First-principles data

Formula & Symmetry & Case & Theory & Remark & Result & experiment \\
\hline
WRu & Pmma & - & PET-OMat-S (machine-learned potential) & - & VRH shear modulus G 76.82 GPa; modulus of elasticity (Hill average) 211.2 GPa; Poisson's ratio (Hill) 0.375; aggregate compressional wave velocity V_P 4.938 km/s; S-wave velocity of the polycrystalline material 2.208 km/s; elastic-constant Debye temperature T_D 300.6 K & - \\
YIrSi3 & I4mm & - & optB88-vdW & - & computed bandgap 0.00 eV & - \\
Mn3Fe2Ni2 & Imm2 & pressurized to 15 GPa & PBEsol+DMFT & - & largest lasting magnetic moment of any d shell in the paramagnetic regime 0.863 μB; maximum short-time (τ = 0) d-shell moment 2.156 μB; mass enhancement m*/m 1.843 & - \\
ordered Cs1.5Rb0.5IrClBr5 & Pmm2 & pressurized to 4 GPa & LDA & - & density of states N(E) averaged over approximately E_F ± 0.4 eV 0.731 states/eV per atom & - \\
Mg2Zn3Se3Te2 & R3m & - & r2SCAN & - & hole effective mass (harmonic mean over directions) 0.392 m₀ & - \\
Ni2CuSe6 & C2/m & - & PBEsol & - & formation enthalpy -0.23 eV/atom & - \\
ordered CdGe0.5Si0.5As2 & I-42m & - & LDA & - & density of states N(E) averaged over approximately E_F ± 0.2 eV 0.216 states/eV per atom & - \\
LaLiCdAs2 & P3m1 & - & PBEsol & - & elastic modulus C13 39.16 GPa; elastic modulus C33 105.0 GPa; elastic modulus C44 37.13 GPa; Poisson's ratio (Hill) 0.249; aggregate compressional wave velocity V_P 4.364 km/s; S-wave velocity of the polycrystalline material 2.522 km/s & - \\
NpCuPO & P4/nmm & - & PBEsol+SOC & - & density of states N(E) averaged over approximately E_F ± 0.2 eV 1.281 states/eV per atom; maximum spin magnetic moment on a single atom 2.792 μB; largest single-atom μ_orb (magnitude) 2.325 μB & - \\
Ba3In2O6 & I4/mmm & - & HSE06 & - & computed bandgap 2.10 eV & band gap = 2.8 eV (tetragonal, powder) \\
Rh5Co & P-3m1 & +0.5% equibiaxial strain in (0001) & PBEsol & - & unit-cell edge length a 2.666 Å; lattice parameter c 12.83 Å; crystallographic density D_x 12.05 g/cc; average nearest-neighbor distance 2.609 Å; shortest Rh–neighbor distance in the first coordination shell 2.551 Å; d_max from Rh to its first coordination shell 2.688 Å & - \\
ordered Ni3In0.5Al0.25Ga0.25 & I4/mmm & -1.6% equibiaxial strain in (001) & PBEsol & - & lattice strain Δd/d_0 of the (001) planes 2.147 % & - \\
SrBi2O6 & P-31m & pressurized to 5 GPa & HSE06 & - & computed bandgap 3.02 eV & SrBi2O6 (P-31m) at ambient pressure: optical gap = 1.93 eV (diffuse reflectance) \\
Na2TcFCl5 & I4mm & - & SevenNet-0 (machine-learned potential) & doubtful: it relaxed to a cell whose proportions differ from the given one's by over 8% & formation enthalpy -1.38 eV/atom & - \\
WTiSSe3 & C2/m & pressurized to 2 GPa & rev-vdW-DF2 & - & volume per atom 19.7 Å³ per atom & - \\
Pb2ScBiO6 & R-3 & -0.75% uniaxial deformation along [0001] & HSE12 & - & computed E_g (direct) 3.223 eV & - \\